MnW3B8 in Fmmm was studied in PBEsol (remark: not the ground state), where its density of states within about 0.4 eV of the Fermi level equals 0.449 states/eV per atom, its spin polarisation near the Fermi level equals 9.00 %, its shear modulus (Hill average) equals 150.9 GPa, its Young's modulus (Hill average) equals 388.0 GPa, its highest zone-centre vibration of the computed cell equals 879.5 cm⁻¹ and its largest spin moment on one atom equals 2.846 μB.
Within HISS, tetragonal BiSb$_{3}$Sc$_{4}$Te$_{4}$ in #107 is found to have a theoretical band gap of 0.00 eV.
Within HSE06, tetragonal CoFeSn$_{4}$ in #97 (remark: doubtful) is found to have a volume of 19.9 Å³/atom.
Within r2SCAN+SOC, tetragonal Bi$_{5}$Ga$_{4}$In in #119 is found to have a volume of 33.8 Å³/atom.
Within MACE-MPA-0 (machine-learned potential), La2PbTiO6 in R-3 (remark: without LO-TO splitting) is found to have a top optical phonon of 611 cm-1.
Within HSE06+D3(BJ), rhombohedral BiPSe$_{3}$ in #160 (pressure: 3 GPa) is found to have a theoretical band gap of 0.49 eV.
tetragonal La$_{6}$MnN$_{2}$Zn in #139 was studied in TM, where its net moment equals 0.37 μB/atom.
Within LDA, tetragonal AlCuHg$_{2}$Te$_{4}$ in #121 is found to have an elastic Debye temperature of 178.5 K.
Within r2SCAN+rVV10, orthorhombic Bi$_{2}$GeO$_{5}$ in #36 (under biaxial strain of +3% in the (001) plane, other dimensions fixed) is found to have a theoretical band gap of 3.09 eV. Experimentally, Bi2GeO5 (orthorhombic, Cmc21) has an optical gap of 3.35 eV (powder, nanostructure, from absorption edge near 370 nm, nanosheet microflowers, UV-vis diffuse reflectance).
tetragonal Ti$_{5}$V$_{3}$ in #123 was studied in PBEsol (remark: without LO-TO splitting), where its top optical phonon equals 241 cm-1.
Within RS-DDH, monoclinic HfS$_{4}$Zr in #10 is found to have a theoretical band gap of 1.72 eV.
Within PET-OMAD-S (machine-learned potential), Be2Hg4Se5Te in P3m1 is found to have a bulk modulus of 51 GPa.
Within r2SCAN, wurtzite-derived MoN$_{4}$Zn$_{3}$ (-2% isotropic strain within the (001) plane) is found to have a lattice constant a of 6.369 Å, a lattice constant b of 5.510 Å, a lattice constant c of 5.379 Å, a density of 6.125 g/cm³, a mean distance to the nearest neighbour of 1.911 Å and a shortest distance from Mo to its first shell of neighbours of 1.853 Å. Experimentally, MoN4Zn3 (Pmn21) has a = 6.549, b = 5.673, c = 5.311 Å (295 K, diffraction, on the paper's own axes).
Within HSE06+BSE, 4H-SiC in P63mc (+3% biaxial strain in the (10-10) plane, other dimensions held) is found to have a refractive index at 589 nm with excitons of 2.741. As measured, unstrained SiC (4H, P63mc) has a refractive index of 2.7 (298 K).
Within HSE06, monoclinic Au$_{2}$Rb$_{2}$Se$_{4}$Th in #12 is found to have a theoretical smallest direct gap of 1.627 eV.
CdO in Fm-3m (-1.2% biaxial strain in the (001) plane) was studied in HISS, where its lowest optical phonon at the zone centre (negative if imaginary) equals 215.9 cm⁻¹.
Within r2SCAN+rVV10, monoclinic In$_{4}$S$_{3}$Se in #6 (remark: doubtful: it includes the strain energy of another functional's geometry) is found to have an energy of mixing from InS and InSe in the R-3m structure of 3.330 meV/atom.
Within SevenNet-0 (machine-learned potential), rhombohedral I$_{6}$NaRb$_{2}$Tl in #148 is found to have an elastic constant C11 of 14.53 GPa, an elastic constant C12 of 7.23 GPa, an elastic constant C13 of 5.37 GPa, an elastic constant C33 of 15.25 GPa and an elastic constant C44 of -0.88 GPa.
Within PET-OMat-S (machine-learned potential), tetragonal CoZr$_{5}$ in #123 (cell parameters taken from Ti$_{5}$Co) is found to have a lowest optical phonon at the zone centre (negative if imaginary) of 86.55 cm⁻¹.
hexagonal BaOTeZn in #186 was studied in MACE-MPA-0+D3(BJ) (machine-learned potential), where its energy of formation equals -1.72 eV/atom.
Within LDA, monoclinic Al$_{4}$LuS$_{8}$Sc in #12 (cell parameters taken from LuScIn$_{4}$S$_{8}$) is found to have a theoretical band gap of 0.00 eV.
tetragonal Fe$_{2}$NiPt$_{5}$ in #139 was studied in PBEsol+DMFT, where its largest lasting moment of a d shell in the paramagnet equals 2.867 μB and its largest instantaneous moment of a d shell equals 3.016 μB.
monoclinic Ag$_{3}$As$_{11}$ in #8 was studied in HSE06, where its density equals 5.392 g/cm³, its mean distance to the nearest neighbour equals 2.469 Å, its lattice constant a equals 14.11 Å, its lattice constant b equals 8.161 Å, its lattice constant c equals 7.057 Å and its β of the conventional cell equals 119.5 °.
Within PBEsol, tetragonal C$_{3}$Ge$_{2}$Si$_{5}$ in #119 (+0.8% isotropic strain within the (001) plane) is found to have a lattice constant a of 3.358 Å, a lattice constant c of 24.67 Å, a density of 3.841 g/cm³, a mean distance to the nearest neighbour of 2.051 Å, a shortest distance from C to its first shell of neighbours of 1.947 Å and a longest distance from C to its first shell of neighbours of 1.960 Å.
Within r2SCAN+D3(BJ), NaLuAs2O7 in C2 is found to have a theoretical band gap of 4.38 eV.
Within MACE-MPA-0 (machine-learned potential), CuIn2AsSe2 in I-4m2 is found to have a volume of 26.9 Å³/atom.
orthorhombic Hf$_{2}$NZr in #71 was studied in r2SCAN+SOC, where its energy of formation equals -0.98 eV/atom.
orthorhombic Au$_{5}$Mn in #65 was studied in r2SCAN, where its density equals 16.72 g/cm³, its mean distance to the nearest neighbour equals 2.865 Å, its lattice constant a equals 4.092 Å, its lattice constant b equals 12.41 Å, its lattice constant c equals 4.064 Å and its mean distance from the Au site to its 12 nearest neighbours equals 2.903 Å.
hexagonal MoSe$_{4}$W in #187 was studied in rev-vdW-DF2, where its volume equals 20.9 Å³/atom.
Within PBEsol, tetragonal MgPbSSe in #123 is found to have an elastic constant C44 of 23.60 GPa, a Poisson's ratio (Hill average) of 0.259, a longitudinal speed of sound in a polycrystal of 4.219 km/s, a transverse speed of sound in a polycrystal of 2.406 km/s and an elastic Debye temperature of 277.3 K.
Within r2SCAN, monoclinic BiS$_{2}$Sc in #15 is found to have a bulk modulus of 66 GPa.
Li2WOF5 in Cm was studied in r2SCAN, where its volume equals 10.5 Å³/atom.